Crystal; Space group; System; Method; Result; experimental value
triclinic RbGaBr6; P1, No. 1; -; r2SCAN; "unit-cell parameter a 6.400 Å; unit-cell parameter b 6.815 Å; c lattice constant 7.442 Å; ρ 3.366 g/cc; mean nearest-neighbour distance 2.510 Å"; -
orthorhombic Zr2Ti4GeAs2; Amm2, No. 38; +1% biaxial strain in the (001) plane; r2SCAN; "unit-cell parameter a 3.731 Å; unit-cell parameter b 12.42 Å; c lattice constant 6.972 Å; ρ 6.129 g/cc; mean nearest-neighbour distance 2.659 Å; distance from germanium to the closest atom in its first coordination shell 2.518 Å"; -
GdH3; P63/mmc; +1% biaxial strain in the (0001) plane; PBEsol; "unit-cell parameter a 3.717 Å; c lattice constant 6.565 Å; ρ 6.776 g/cc; mean nearest-neighbour distance 2.079 Å; distance from hydrogen to the closest atom in its first coordination shell 2.012 Å; maximum first-shell H–neighbour separation r_max 2.494 Å"; "unstrained GdH3 (LaF3 type (tysonite), P63/mmc): a = 3.73, c = 6.71 Å; unstrained GdH3 (hexagonal): density 6.57 g/cm³"
V4ZnC2As; P-6m2; +0.75% uniaxial strain along [11-20]; r2SCAN; "unit-cell parameter a 3.016 Å; c lattice constant 12.02 Å; ρ 6.431 g/cc; mean nearest-neighbour distance 2.173 Å; distance from zinc to the closest atom in its first coordination shell 2.736 Å; maximum first-shell Zn–neighbour separation r_max 3.034 Å"; -
BaYMn4P4; P4/mmm; at 3 GPa; r2SCAN; "unit-cell parameter a 3.738 Å; c lattice constant 11.58 Å; ρ 5.847 g/cc; mean nearest-neighbour distance 2.449 Å"; -
tetragonal LaScOS2; P4/nmm, No. 129; -; PBEsol; "unit-cell parameter a 3.852 Å; c lattice constant 13.22 Å; ρ 4.470 g/cc; mean nearest-neighbour distance 2.392 Å"; -
monoclinic Pd2F5; C2/c, No. 15; -; PBEsol; "unit-cell parameter a 12.92 Å; unit-cell parameter b 4.990 Å; c lattice constant 5.912 Å; ρ 5.500 g/cc; mean nearest-neighbour distance 2.030 Å; conventional unit cell angle β 102.7 °"; -
tetragonal Np4O4IBr3; I4mm, No. 107; -; rev-vdW-DF2; "unit-cell parameter a 5.560 Å; c lattice constant 16.55 Å; ρ 8.950 g/cc; mean nearest-neighbour distance 2.604 Å"; -
orthorhombic ordered SnSe0.5Te0.5; Pmn21, No. 31; -; r2SCAN+rVV10; "unit-cell parameter a 4.272 Å; unit-cell parameter b 11.89 Å; c lattice constant 4.731 Å; ρ 6.137 g/cc; mean nearest-neighbour distance 2.846 Å; distance from tin to the closest atom in its first coordination shell 2.738 Å"; -
orthorhombic WO3; Pbcn, No. 60; -2% biaxial strain in the (001) plane; HSE06; "unit-cell parameter a 7.399 Å; unit-cell parameter b 7.573 Å; c lattice constant 7.765 Å; ρ 7.078 g/cc; mean nearest-neighbour distance 1.780 Å; distance from tungsten to the closest atom in its first coordination shell 1.750 Å"; unstrained WO3 (orthorhombic, Pbcn): density 7160 kg/m³ (298 K)
trigonal LaLuO3; P3m1, No. 156; -1.5% uniaxial strain along [11-20]; PBEsol; "unit-cell parameter a 3.775 Å; c lattice constant 5.882 Å; ρ 8.407 g/cc; mean nearest-neighbour distance 2.267 Å; distance from oxygen to the closest atom in its first coordination shell 2.145 Å; maximum first-shell O–neighbour separation r_max 3.122 Å"; -
rhombohedral MoSi4C5; R3m, No. 160; -; PBEsol; "unit-cell parameter a 3.087 Å; c lattice constant 39.27 Å; ρ 4.125 g/cc; mean nearest-neighbour distance 1.898 Å"; -
tetragonal CuCr2S4; I41/amd, No. 141; +1% biaxial strain in the (001) plane; PBEsol; "unit-cell parameter a 6.847 Å; c lattice constant 9.779 Å; ρ 4.286 g/cc; mean nearest-neighbour distance 2.266 Å; distance from sulfur to the closest atom in its first coordination shell 2.233 Å; maximum first-shell S–neighbour separation r_max 2.361 Å"; -
LiSr2AgO4; P4/mmm; -; PBEsol; "unit-cell parameter a 5.682 Å; c lattice constant 3.370 Å; ρ 5.404 g/cc; mean nearest-neighbour distance 2.159 Å"; -
trigonal HgMg2S2Te; P3m1, No. 156; -; r2SCAN; "unit-cell parameter a 4.236 Å; c lattice constant 20.76 Å; ρ 4.541 g/cc; mean nearest-neighbour distance 2.530 Å; distance from tellurium to the closest atom in its first coordination shell 2.709 Å; maximum first-shell Te–neighbour separation r_max 2.844 Å"; -
Ti5Se3S; Cm; -; r2SCAN; "unit-cell parameter a 13.58 Å; unit-cell parameter b 3.462 Å; c lattice constant 9.528 Å; ρ 5.277 g/cc; mean nearest-neighbour distance 2.536 Å; conventional unit cell angle β 134.4 °"; -
A15 Ta3Sn; -; -; r2SCAN; "unit-cell parameter a 5.299 Å; ρ 14.77 g/cc; mean nearest-neighbour distance 2.728 Å; distance from tantalum to the closest atom in its first coordination shell 2.649 Å; maximum first-shell Ta–neighbour separation r_max 3.245 Å"; a = 5.278 Å (X-ray diffraction)
orthorhombic Y4CdAuZn2; Pmm2, No. 25; +0.75% biaxial strain in the (100) plane; r2SCAN; "unit-cell parameter a 3.596 Å; unit-cell parameter b 5.142 Å; c lattice constant 10.26 Å; ρ 6.968 g/cc; mean nearest-neighbour distance 3.090 Å; distance from gold to the closest atom in its first coordination shell 3.109 Å"; -
Co3Ni3Ge2Si4; Pm; at 16 GPa; r2SCAN; "unit-cell parameter a 5.452 Å; unit-cell parameter b 3.286 Å; c lattice constant 7.311 Å; ρ 7.822 g/cc; mean nearest-neighbour distance 2.288 Å; distance from silicon to the closest atom in its first coordination shell 2.270 Å"; -
epsilon-Co3N; -; -0.5% biaxial strain in the (11-20) plane; PBEsol; "unit-cell parameter a 4.454 Å; c lattice constant 4.252 Å; ρ 8.630 g/cc; mean nearest-neighbour distance 1.843 Å; distance from cobalt to the closest atom in its first coordination shell 1.842 Å; maximum first-shell Co–neighbour separation r_max 1.848 Å"; unstrained Co3N (hexagonal close-packed): density 7.92 g/cm³
Lu6O3N2; C2/m; +1.5% biaxial strain in the (100) plane; r2SCAN; "unit-cell parameter a 5.737 Å; unit-cell parameter b 10.13 Å; c lattice constant 5.852 Å; ρ 11.69 g/cc; mean nearest-neighbour distance 2.314 Å; distance from lutetium to the closest atom in its first coordination shell 2.299 Å"; -
Fr2AgF6; Fm-3m; -; r2SCAN; "unit-cell parameter a 9.199 Å; ρ 5.699 g/cc; mean nearest-neighbour distance 2.271 Å"; -
rhombohedral Nb2PtCo3; R-3m, No. 166; -1% uniaxial strain along [1-100]; r2SCAN; "unit-cell parameter a 4.741 Å; c lattice constant 12.30 Å; ρ 11.53 g/cc; mean nearest-neighbour distance 2.518 Å; distance from niobium to the closest atom in its first coordination shell 2.765 Å; maximum first-shell Nb–neighbour separation r_max 3.019 Å"; -
TaVIr10; Imm2; +2.4% biaxial strain in the (001) plane; r2SCAN; "unit-cell parameter a 8.466 Å; unit-cell parameter b 8.972 Å; c lattice constant 4.691 Å; ρ 20.08 g/cc; mean nearest-neighbour distance 2.712 Å; distance from tantalum to the closest atom in its first coordination shell 2.742 Å"; -